First-principles data

With HISS, we obtain for SbTaO₄ [I4₁/a, no. 88] a V/N of 12.5 A^3/atom. Experimentally, SbTaO4 (Pnna) has a volume of 13.37 Å³/atom (diffraction).
Calculations on CIN [R3m, no. 160] (P = 3 GPa) with vdW-DF2 yield a minimum optical phonon frequency ω_min at the Γ point (imaginary modes negative) of 159.2 cm-1.
Calculations on CuGeNO [Pmmn, no. 59] with r2SCANh+SOC yield a calculated VBM–CBM gap of 1.08 eV.
With DFT-LDA, we obtain for NiNb₅ [P4/mmm, no. 123] an average DOS within approximately ±0.2 eV of the Fermi level of 1.147 states/eV per atom.
Calculations on Sc5Rh [C2/m] with DFT (PBEsol) (remark: without LO-TO splitting) yield an ω_max(Γ) of 255 cm-1.
Calculations on LaV2Si2C [P4/mmm] with hybrid DFT (HSE06) yield a calculated VBM–CBM gap of 0.00 eV.
With r2SCAN-L, we obtain for WV₂Si₆ [C222, no. 21] a ΔHf of -0.29 eV atom⁻¹.
With DFT (PBEsol), we obtain for Ga₂ZnSTe₂Se [P1, no. 1] (biaxial ε∥ = +0.8%, (100) plane) (remark: without LO-TO splitting) an ω_max(Γ) of 310 cm-1.
With DFT (PBEsol), we obtain for ordered In₀.₆Ga₀.₂Al₀.₂N [R3m, no. 160] (remark: doubtful: the gap is so narrow that the bands may be inverted) a CBM effective mass of 0.04 m₀.
With WC, we obtain for VNb₂Hf₂N₅ [P3m1, no. 156] (remark: doubtful: it includes the strain energy of another functional's geometry) a ΔHf of -1.36 eV atom⁻¹.
Calculations on SnNi₄Y [Cmmm, no. 65] (at the lattice parameters of YNi₄Ge) with MACE-MPA-0 (machine-learned potential) (remark: without LO-TO splitting) yield an ω_max(Γ) of 370 cm-1.
With DFT (PBEsol), we obtain for HfZnO₃ [R3c, no. 161] (+1.5% axial strain in the [1-100] direction) a V/N of 11.5 A^3/atom.
Calculations on Pd₈Mo₃Nb [C2/m, no. 12] with hybrid DFT (HSE06) yield an average DOS within approximately ±0.4 eV of the Fermi level of 0.463 states/eV per atom.
Calculations on In₄ZnN₄S [R3m, no. 160] ((0001) biaxial strain, ε∥ = +2%, ε⊥ = 0) with PET-OMAD-S (machine-learned potential) yield an E(ε) − E(0) of 10.95 meV per atom and a mean in-plane stress σ∥ (positive = tensile) of 5.182 GPa.
Calculations on HfY₂MgO₆ [R-3, no. 148] with DFT-LDA (remark: doubtful: it includes the strain energy of another functional's geometry) yield a ΔHf of -3.73 eV atom⁻¹.
With DD-r2SCANH, we obtain for NbYO₄ [I4₁/amd, no. 141] a calculated minimum vertical band gap of 6.739 eV. Experimentally, NbYO4 (monoclinic fergusonite, C2/c) has a band gap of 4.55 eV (powder, UV-vis diffuse reflectance).